First-principles data

## (010) RbKSe5 surface (Cm, No. 8), 16.8 Å slab
GGA-PBEsol results
computed band gap: 0.73 eV

## (11-20) TlO3Cl surface (R3m, No. 160), 8.9 Å slab
HSEsol results
computed band gap: 5.37 eV

## Sc2AsSe, (11-20) film, about 10 Å thick ({110} on the underlying cubic axes)
HSE results
computed band gap: 0.00 eV

## (010) Mo2Si3C5 surface (Imm2, No. 44), 22.9 Å slab
r²SCAN+SOC results
computed band gap: 0.00 eV

## Nb2TiVS6O2 (C2/m, No. 12)
GGA-PBEsol results
computed band gap: 0.00 eV

## Hf6CN5 (Cmmm), (010) surface, 6.8 Å film
r²SCAN results
computed band gap: 0.00 eV

## Ti2PdZn (I4/mmm, No. 139)
GGA-PBEsol results
computed band gap: 0.00 eV

## (111) Ca2Rh surface (Fm-3m, No. 225), 3.9 Å slab
r²SCAN results
computed band gap: 0.00 eV

## (110) Mg3La4Sc surface (P4/mmm, No. 123), 8.2 Å slab
HSE results
computed band gap: 0.00 eV

## Mg5Zn4Al4 (I4/m), (101) surface, 3.8 Å film
HSE results
computed band gap: 0.00 eV

## (11-20) ZnAlAsS surface (R3m, No. 160), 3.9 Å slab
HSE results
computed band gap: 3.45 eV

## Mn3Ga (P63/mmc, No. 194)
WC results
remark: not the ground state
computed band gap: 0.00 eV
measured: Mn3Ga (tetragonal DO22, I4/mmm): band gap = 0 eV (a metal, no gap)

## GaS (I4/mcm, No. 140)
TASK results
computed band gap: 0.74 eV
measured: GaS (beta, hexagonal layered, P63/mmc): band gap = 2.62 eV (single crystal, 10 K, optical transmission)

## TaTiV3W (R3m)
HSE12s results
computed band gap: 0.00 eV

## TiBi2, (101) thin film, ca. 9 Å thick, outermost bismuth exchanged for lead
HSE results
computed band gap: 0.00 eV

## BaMgBiH (P4/nmm), (101) surface, 8.4 Å film
HSEsol results
computed band gap: 1.51 eV

## (010) HfZr2MoC4 surface (C2/m, No. 12), 6.4 Å slab
r²SCAN results
computed band gap: 0.00 eV

## WCo2Al (P4/mmm, No. 123)
GGA-PBEsol results
computed band gap: 0.00 eV

## (100) Y4N3 surface (I4/mmm, No. 139), 7.3 Å slab
r²SCAN results
computed band gap: 0.00 eV

## (010) In2B2PAs3 surface (Cm, No. 8), 7.5 Å slab
HSE results
computed band gap: 0.85 eV

## Ag3Te (P63/mmc), (11-20) surface, 9.2 Å film
r²SCAN results
computed band gap: 0.00 eV

## Fe5Ir (Cmmm, No. 65)
HISS results
computed band gap: 0.00 eV

## (010) ScInZnSe3 surface (P21/m, No. 11), 5.8 Å slab
HSE results
computed band gap: 1.68 eV

## Ta3Pd (Cmmm, No. 65)
r²SCAN+SOC results
computed band gap: 0.00 eV